Calculated properties

formula & space group & case & theory & remark & result & lab value \\
\hline
CuSnO3 & Pmma & - & r²SCAN+D3(BJ) & - & DOS near E$_{F}$ (about ±0.4 eV) 0.241 states/eV per atom; spin polarisation near the Fermi level -93.72 %; maximum local spin moment 0.672 μ_B & - \\
Nb2Pd9In & P4/mmm & Cd substituting for Pd (site 4 of 4), 1 in 18 & OFR2 & - & DOS near E$_{F}$ (about ±0.4 eV) 0.811 states/eV per atom & - \\
V8AlGe2 & C2/m & - & DFT (r2SCAN) & - & B$_{0}$ 184 GPa & - \\
BaSr$_{3}$Ir$_{2}$O$_{8}$ & Amm2 & - & DFT (LDA) & doubtful: it includes the strain energy of another functional's geometry & alloy formation enthalpy from the I4/mmm parent compounds Ba$_{2}$IrO$_{4}$ and Sr$_{2}$IrO$_{4}$ 6.591 meV/atom & - \\
BaAl$_{2}$Te$_{4}$ & P4/nbm & (100) slab, 4.2 Å film & r²SCAN+D3(BJ) & - & calculated VBM–CBM gap 2.4 eV & - \\
NaF$_{3}$ & R$\bar{3}$m & (11$\bar{2}$0) slab, 5.6 Å film & HSE12 & - & electron affinity 4.8 eV & - \\
LaPtGe3 & P2/m & (100) surface, 12.7 Å film & DFT (r2SCAN) & - & mean NN distance 2.587 Å; film thickness measured between the outermost atomic centers 13.26 Å; shortest interatomic contact 2.374 Å & - \\
Mg2CuAs2O8 & P-1 & (001) surface, 18.6 Å film & HISS & - & maximum local spin moment 0.798 μ_B & - \\
FeCo$_{3}$ & P4/nmm & point defect $\mathrm{V_{Co}}$ (q = 0) (next to 9 Co and 5 Fe), 32-atom cell & r²SCAN+rVV10 & - & DOS near E$_{F}$ (about ±0.4 eV) 0.713 states/eV per atom; spin polarisation near the Fermi level -64.09 %; total spin magnetic moment of the cell 66.48 μ_B; maximum local spin moment 3.053 μ_B & - \\
rhodium zinc boride Rh₂ZnB & No. 11 & - & HISS & - & DOS near E$_{F}$ (about ±0.4 eV) 0.222 states/eV per atom & - \\
Ca$_{5}$Ge$_{3}$O$_{11}$ & P$\bar{1}$ & - & hybrid DFT (HSE06) & - & cell parameter a 6.991 Å; b lattice parameter 6.996 Å; unit cell dimension c 11.05 Å & c = 10.998 Å (single crystal, single-crystal X-ray diffraction, on the paper's own axes) \\
BaPd6Si4 & P-6m2 & neutral Si interstitial, 33-atom cell, from the pure elements & DFT (PBEsol) & - & E$_{form}$ 2.2 eV & - \\
Fr$_{2}$VOF$_{5}$ & I4mm & (100) slab, 9.5 Å film & r²SCAN+rVV10 & - & electron affinity 4.6 eV & - \\
Zr$_{4}$CoIrPt$_{2}$Cu$_{4}$Al$_{4}$ & I$\bar{4}$2m & - & DFT (PBEsol) & - & DOS near E$_{F}$ (about ±0.4 eV) 0.536 states/eV per atom; highest Γ-point phonon frequency of the simulation cell 307.0 cm-1; alloy formation enthalpy from the P$\bar{4}$m2 parent compounds Zr$_{2}$IrPtCu$_{2}$Al$_{2}$ and Zr$_{2}$CoPtCu$_{2}$Al$_{2}$ -3.606 meV/atom & - \\
Ni$_{5}$Co$_{2}$Cu$_{4}$ & Cm & - & EAM (force field) & - & B$_{0}$ 158 GPa & - \\
Pd$_{2}$Ag$_{7}$ & P$\bar{3}$1m & - & EAM (force field) & - & lowest zone-center optical phonon frequency (negative if imaginary) 61.97 cm-1 & - \\
zinc metasilicate ilmenite & - & point defect $\mathrm{Ni_{Si}}$, 1 in 14 & hybrid DFT (HSE06) & - & calculated energy gap between occupied and unoccupied states 3.594 eV & - \\
tetragonal SrRbCl₂Br & P4/mbm & (1 0 0) slab, d_slab = 11.4 Å & sX-LDA & - & electron affinity 2.5 eV & - \\
L12 PdCu$_{3}$ & - & point defect $\mathrm{Li_{Cu}}$, 1 in 24 & DFT (PBEsol) & - & substitution energy E$_{sub}$ -0.4 eV & - \\
LiCN$_{4}$H$_{2}$O & P$\bar{1}$ & two-dimensional (2D) nanosheet, 1 layer & rVV10 & - & ΔH$_{f}$ -0.4 eV atom⁻¹ & - \\
In$_{3}$Ga$_{3}$S$_{2}$Te$_{4}$ & Cm & - & PET-MAD-S 1.6+D3(BJ) (machine-learned potential) & - & B$_{0}$ 22 GPa & - \\
TaCo$_{5}$Al$_{4}$ & P4/mmm & (101) slab, 8.2 Å film & DFT (r2SCAN) & - & magnetization M 0.4 μB per atom & - \\
MgCd$_{5}$S$_{6}$ & R3 & point defect $\mathrm{Cu_{Cd}}$ (site 3 of 3), 1 in 20 & PET-OMat-S (machine-learned potential) & - & substitution energy E$_{sub}$ 1.3 eV & - \\
MnFeAl$_{2}$ & Fm$\bar{3}$m & point defect $\mathrm{V_{Al}}$ (q = 0), 32-atom cell & hybrid DFT (HSE06) & - & DOS near E$_{F}$ (about ±0.4 eV) 0.291 states/eV per atom; spin polarisation near the Fermi level -11.59 %; maximum local spin moment 3.776 μ_B & - \\
NbRu$_{6}$Al$_{5}$ & Immm & (001) slab, 12.7 Å film & DFT (r2SCAN) & - & surface formation energy 2.4 J/m2 & - \\
ScPdAg & Cmcm & - & vdW-DF-cx & - & ΔH$_{f}$ -0.6 eV atom⁻¹ & - \\
CrPdAs & Pnma & (010) slab, 5.7 Å film & mBEEF & - & magnetization M 1.2 μB per atom & - \\
Zr$_{3}$CoNi$_{2}$Al$_{3}$ & P$\bar{6}$2m & (10$\bar{1}$0) slab, 17.6 Å film & DFT (LDA) & - & DOS near E$_{F}$ (about ±0.2 eV) 0.827 states/eV per atom & - \\
MgAuAg$_{3}$ & Cmcm & (001) slab, 8.1 Å film & hybrid DFT (HSE06) & - & E$_{vac}$ − E$_{F}$ 4.1 eV & - \\
VPt12Zn3 & P4/mmm & Ni substituting for Pt (site 2 of 5), 4.17% Ni & DFT (r2SCAN) & - & cell parameter a 3.897 Å; unit cell dimension c 15.42 Å; ⟨d⟩ from the doped site to its 12 NNs 2.708 Å; volumetric strain based on volume per atom -0.853 % & - \\
TaIrRhCo & P-1 & - & SevenNet-l3i5 (machine-learned potential) & - & average volume per atom 14 Å³/atom & - \\
Ti$_{3}$Sb & I4/mcm & (101) slab, 9.3 Å film & hybrid DFT (HSE06) & - & DOS near E$_{F}$ (about ±0.2 eV) 0.559 states/eV per atom & - \\